NbLaO4 in I4_1/a by HISS -> theoretical band gap 6.75 eV; vs experiment: NbLaO4 (monoclinic fergusonite, C2/c): band gap = 4.35 eV (powder, UV-vis diffuse reflectance)
AuMo in Pmmn by DFT-LDA -> density of states within about 0.2 eV of the Fermi level 0.657 states/eV per atom, mean Fermi velocity 4.322 10⁵ m/s
TiPt2Se5Te in Cm, at 3 GPa by DFT-LDA -> theoretical band gap 0.00 eV
WNbSi4 in P4/nmm by PET-OMat-S (machine-learned potential) -> lowest optical phonon at the zone centre (negative if imaginary) 90.43 cm⁻¹
YZrP2 in R-3m by DFT-LDA -> volume 19.3 Å³/atom
epsilon-InSe in P-6m2 by r2SCAN+D3(BJ) -> lattice constant a 4.023 Å, lattice constant c 16.87 Å, density 5.443 g/cm³, mean distance to the nearest neighbour 2.643 Å; vs experiment: a = 4.005, c = 16.64 Å (X-ray diffraction); InSe (phase not stated): density = 5.55 g/cm³
Pd3GeSi2 in P4/mmm by hybrid DFT (HSE06) -> theoretical band gap 0.00 eV
CoZn3N in P4/mmm, ε_[001] = +2%, uniaxial by SCAN+rVV10 -> net magnetic moment 0.17 μB/atom
In3Sc2La in P4/mmm by DFT (PBEsol) -> lowest optical phonon at the zone centre (negative if imaginary) 72.44 cm⁻¹
ordered LiMg0.5Zn0.5Bi in P-4m2 by PET-OMat-S (machine-learned potential) -> lowest optical phonon at the zone centre (negative if imaginary) 38.34 cm⁻¹
Sn3AuBa in I4mm by DFT (PBEsol) -> phonon-limited resistivity at 300 K 19.9 μΩ cm
AgInGeTe3S in P1 by DFT (r2SCAN) -> theoretical band gap 1.30 eV
CdLaAsO in P4/nmm by DFT-LDA -> hole mass (harmonic mean over directions) 0.278 m_e
V2NP in P6_3/mmc by hybrid DFT (HSE06) -> bulk modulus 240 GPa
InAu2Sb in Pm, -1.5% uniaxial strain along [010] by DFT (r2SCAN) -> density of states within about 0.2 eV of the Fermi level 0.381 states/eV per atom, mean Fermi velocity 9.428 10⁵ m/s, energy relative to the unstrained cell 0.642 meV/atom, uniaxial stress, positive in tension -0.588 GPa
GaAgCd2Te4 in I-42m by DFT-LDA -> formation energy -0.26 eV/atom
PtMgO3 in R3c by DFT (PBEsol) -> bulk modulus 196 GPa
MoPt2-type Pt2W, +1% isotropic strain within the (001) plane by OFR2 -> volume 15.2 Å³/atom
AlAgRb2I6 in Fm-3m by PBEsol+D3(BJ) -> lowest optical phonon at the zone centre (negative if imaginary) -41.39 cm⁻¹
MgAuZn2 in P4/mmm by SevenNet-0 (machine-learned potential) (remark: without LO-TO splitting) -> highest zone-center phonon frequency 222 cm-1
YFrSe2 in R-3m by PET-MAD-S 1.6+D3(BJ) (machine-learned potential) -> bulk modulus 33 GPa
ReB2-type RuB2 in P63/mmc by rVV10 -> volume 9.1 Å³/atom; vs experiment: RuB2 (Pmmn): volume = 8.97 Å³/atom (diffraction)
AlPS3Se in P1 by DFT (PBEsol) -> hole mass (harmonic mean over directions) 0.828 m_e, shear modulus (Hill average) 15.38 GPa, Young's modulus (Hill average) 37.81 GPa, Poisson's ratio (Hill average) 0.230, longitudinal speed of sound in a polycrystal 3.943 km/s
RhWV2 in P4/mmm by hybrid DFT (HSE06) (remark: doubtful) -> mean Fermi velocity 2.667 10⁵ m/s
LuKO2 in P6_3/mmc by DFT-LDA -> lowest optical phonon at the zone centre (negative if imaginary) 44.90 cm⁻¹, mean electronic relative permittivity 3.804, long-wavelength refractive index (mean over directions) 1.950, birefringence (extraordinary less ordinary index) -0.158
YTlSe2 in P63/mmc, -2% biaxial strain in the (0001) plane by DFT (r2SCAN) -> lowest optical phonon at the zone centre (negative if imaginary) 34.05 cm⁻¹, mean electronic relative permittivity 7.431, long-wavelength refractive index (mean over directions) 2.726, birefringence (extraordinary less ordinary index) 0.182
ReRbCl6 in R-3, -0.5% isotropic strain within the (10-10) plane by SevenNet-0 (machine-learned potential) -> energy relative to the unstrained cell 0.063 meV/atom, mean in-plane stress, positive in tension -0.065 GPa
Ta4Nb2C3 in P31m by AM05 -> theoretical band gap 0.00 eV
BaSrCu3O5 in Amm2 by WC (remark: doubtful: it includes the strain energy of another functional's geometry) -> formation energy -1.48 eV/atom
La2PSe in R-3m by DFT (PBEsol) -> elastic Debye temperature 294.7 K
Ru2LaAgGe2 in P4mm by DFT (r2SCAN) -> resistivity times mean free path, ρλ (along c) 84.62 10⁻¹⁶ Ω m²
2H-WSe2, ε_[0001] = -3%, uniaxial by r2SCAN+rVV10 -> theoretical band gap 0.97 eV; vs experiment: unstrained WSe2 (P63/mmc): band gap = 1.2 eV (indirect)